Calculated properties

rev-vdW-DF2 run on Ge2SiC (space group R3m, #160) finished: average volume per atom = 19.6 Å^3/atom
PET-OMat-S (machine-learned potential) run on Cs2YAsSe (space group P-6m2, #187), uniaxial strain ε = +2.4% along [11-20] (remark: doubtful: it relaxed to a cell whose proportions differ from the given one's by over 8%) finished: average volume per atom = 49.4 Å^3/atom
DFT-PBEsol run on HfTiVN3 (space group I4mm, #107), +2.4% biaxial strain parallel to (001), zero out-of-plane strain finished: average DOS within approximately ±0.2 eV of the Fermi level = 0.581 states/eV per atom, energy relative to the unstrained structure = 25.41 meV/atom, mean in-plane stress (negative in compression) = 16.25 GPa
DFT (LDA) run on chromium nitride (space group Fm-3m, #225), lattice parameters set to NbN values finished: average DOS within approximately ±0.2 eV of the Fermi level = 1.154 states/eV per atom, spin polarization ratio near the Fermi energy = 75.98 %, maximum local spin moment = 2.383 Bohr magnetons [measured: unstrained CrN (Fm-3m): ordered moment = 2.4 μB (for Cr, in the orthorhombic phase below the Néel point, by neutron diffraction)]
MACE-MPA-0 (machine-learned potential) run on cubic perovskite potassium magnesium fluoride finished: average volume per atom = 13.3 Å^3/atom [measured: volume = 12.70 Å³/atom (diffraction)]
rev-vdW-DF2 run on L12 Pd3Pt (space group Pm-3m) finished: calculated band gap Eg = 0.00 eV
DFT-PBEsol run on orthorhombic chromium arsenide finished: D_calc = 7.263 g/cm^3, mean NN distance = 2.405 angstrom, length of lattice vector a = 5.451 angstrom, b-axis lattice constant = 3.542 angstrom, unit-cell edge length c = 6.012 angstrom, mean bond length between the Cr site and its 6 nearest neighbours = 2.482 angstrom [measured: density = 6.81 g/cm³ (B31 (MnP type)), a = 3.49 Å (oP8, on the paper's own axes)]
DFT-PBEsol run on Li7Mg (space group P-6m2, #187), (0001) plane strained biaxially by +1.6% finished: length of lattice vector a = 6.172 angstrom
DFT-r2SCAN run on Pd4PtGe (space group P-6m2) finished: ΔHf = -0.19 eV atom⁻¹
DFT-r2SCAN run on In2Al2SbAs3 (space group Pm, #6) finished: conduction-band effective mass = 0.09 m_0
DFT-PBEsol run on LiLaSnP2 (space group Pmmm) finished: average volume per atom = 20.4 Å^3/atom
DFT-PBE run on CuPt-ordered InGaAs2 (space group R3m), +2.4% biaxial strain in the (0001) plane, other dimensions held finished: energy relative to the unstrained structure = 11.30 meV/atom, mean in-plane stress (negative in compression) = 2.749 GPa
rigid-ion Morse (force field) run on tetragonal perovskite barium titanate, (001) plane strained biaxially by +1.5% (remark: doubtful; without LO-TO splitting) finished: maximum zone-center phonon frequency (no LO-TO splitting) = 644 1/cm [measured: unstrained BaTiO3 (tetragonal perovskite, P4mm): highest zone-centre phonon = 520 cm⁻¹ (powder, 300 K, Raman spectroscopy)]
PBE0@PBE run on SnSi6Ge7 (space group R3, #146), (0001) plane strained biaxially by -1.6% finished: calculated band gap Eg = 1.59 eV
DFT-PBE run on beta-silicon nitride, under uniaxial strain of +2% in the [1-100] direction, other dimensions fixed finished: uniaxial stress (tension positive) = 7.933 GPa
PW91 run on K2PtC2 (space group P-3m1, #164) finished: conduction-band effective mass = 0.27 m_0